{"compound": "NaMg4Ti", "space_group": "Pmma, orthorhombic", "method": "r²SCAN+rVV10", "maximum local moment m_max [μ_B]": 1.24, "saturation magnetic polarisation Js [T]": 0.00, "abs((N_↑ − N_↓)/(N_↑ + N_↓)) at EF [%]": 0.00, "FM stabilisation energy against the most favourable competing order [meV per magnetic atom]": -4}
{"compound": "FeIrAl2", "space_group": "Fm-3m", "method": "DFT-r2SCAN", "maximum local moment m_max [μ_B]": 1.21, "saturation magnetic polarisation Js [T]": 0.00, "abs((N_↑ − N_↓)/(N_↑ + N_↓)) at EF [%]": 0.00, "FM stabilisation energy against the most favourable competing order [meV per magnetic atom]": -54.9}
{"compound": "Ba2BiRuO6", "space_group": "P6_3/mmc, hexagonal", "method": "DFT-r2SCAN", "maximum local moment m_max [μ_B]": 1.40, "saturation magnetic polarisation Js [T]": 0.00, "FM stabilisation energy against the most favourable competing order [meV per magnetic atom]": -60}
{"compound": "Cd31CmPTe23S8", "space_group": "Cm, monoclinic", "method": "DFT-r2SCAN", "remark": "the magnetic order is undecided", "maximum local moment m_max [μ_B]": 6.69, "saturation magnetic polarisation Js [T]": 0.04, "FM stabilisation energy against the most favourable competing order [meV per magnetic atom]": 0.0}
{"compound": "Hf3Cu2Ag", "space_group": "P4/nmm, tetragonal", "method": "DFT-r2SCAN", "remark": "the magnetic order is undecided", "maximum local moment m_max [μ_B]": 0.27, "saturation magnetic polarisation Js [T]": 0.12, "abs((N_↑ − N_↓)/(N_↑ + N_↓)) at EF [%]": 6, "FM stabilisation energy against the most favourable competing order [meV per magnetic atom]": 1.6}
{"compound": "Gd2Ti2O7", "space_group": "Fd-3m, cubic", "method": "DFT-r2SCAN", "maximum local moment m_max [μ_B]": 6.82, "saturation magnetic polarisation Js [T]": 0.00, "FM stabilisation energy against the most favourable competing order [meV per magnetic atom]": -3, "expt.": "ordered moment = 7 μB (pyrochlore, polycrystal, for Gd, 0.8 K, on the ordered three quarters of Gd spins, intermediate phase, 160Gd-enriched, polarised neutron diffraction)"}
{"compound": "EuBi10HfGe12Te36", "space_group": "C2, monoclinic", "method": "r²SCAN+rVV10", "remark": "the magnetic order is undecided", "maximum local moment m_max [μ_B]": 6.83, "saturation magnetic polarisation Js [T]": 0.04, "FM stabilisation energy against the most favourable competing order [meV per magnetic atom]": 0.0}
{"compound": "Sc16Ge11I", "space_group": "P-4, tetragonal", "method": "DFT-r2SCAN", "maximum local moment m_max [μ_B]": 0.21, "saturation magnetic polarisation Js [T]": 0.06, "abs((N_↑ − N_↓)/(N_↑ + N_↓)) at EF [%]": 82, "FM stabilisation energy against the most favourable competing order [meV per magnetic atom]": 6}
{"compound": "UReB4", "space_group": "P-6m2, hexagonal", "method": "DFT-r2SCAN", "maximum local moment m_max [μ_B]": 1.32, "saturation magnetic polarisation Js [T]": 0.32, "abs((N_↑ − N_↓)/(N_↑ + N_↓)) at EF [%]": 7, "FM stabilisation energy against the most favourable competing order [meV per magnetic atom]": 10}
{"compound": "Ni2CuAl", "space_group": "Fm-3m, cubic", "method": "DFT-r2SCAN", "remark": "the magnetic order is undecided", "maximum local moment m_max [μ_B]": 0.17, "saturation magnetic polarisation Js [T]": 0.08, "abs((N_↑ − N_↓)/(N_↑ + N_↓)) at EF [%]": 12, "FM stabilisation energy against the most favourable competing order [meV per magnetic atom]": 1}
{"compound": "NiMoO4", "space_group": "R-3, rhombohedral", "method": "r²SCAN+U+rVV10", "maximum local moment m_max [μ_B]": 1.68, "saturation magnetic polarisation Js [T]": 0.00, "FM stabilisation energy against the most favourable competing order [meV per magnetic atom]": -26.3, "expt.": "NiMoO4 (C2/m): ordered moment = 1.62 μB (for Ni, 1.5 K, neutron powder diffraction)"}
{"compound": "Ni4FeO5", "space_group": "I4/m, tetragonal", "method": "r²SCAN+U", "maximum local moment m_max [μ_B]": 3.41, "saturation magnetic polarisation Js [T]": 0.00, "FM stabilisation energy against the most favourable competing order [meV per magnetic atom]": -103.4}
{"compound": "Ti5AlPb2", "space_group": "P4/mmm", "method": "DFT-r2SCAN", "maximum local moment m_max [μ_B]": 0.75, "saturation magnetic polarisation Js [T]": 0.00, "abs((N_↑ − N_↓)/(N_↑ + N_↓)) at EF [%]": 0.00, "FM stabilisation energy against the most favourable competing order [meV per magnetic atom]": -10}